Task: estimate the HSE06 result for SrHg2Ga2 (space group I4/mmm).
Answer: calculated band gap 0.0 eV

Task: estimate the r²SCAN-L result for the Cu-Au-Ag-In compound CuAuAgIn (space group I-4m2, tetragonal).
Answer: D(E) averaged from about 0.2 eV below to about 0.2 eV above EF 0.313 states/eV per atom and average electron speed at the Fermi level 11.38 10⁵ m/s

Q: What does r²SCAN give for the cadmium zinc selenide CdZn3Se4 (space group P3m1, trigonal) (with the lattice vectors of CdZn3S4)?
A: The calculated min. direct gap is 1.831 eV.
Measurements on CdZn3Se4 (alloy, F-43m) find a band gap of 2.46 eV (film, 15 K, photoluminescence).

Q: What does PBEsol give for the Ir-Al compound Ir2Al3 (space group P-3m1, trigonal)?
A: The volume per atom is 15 Å³/atom.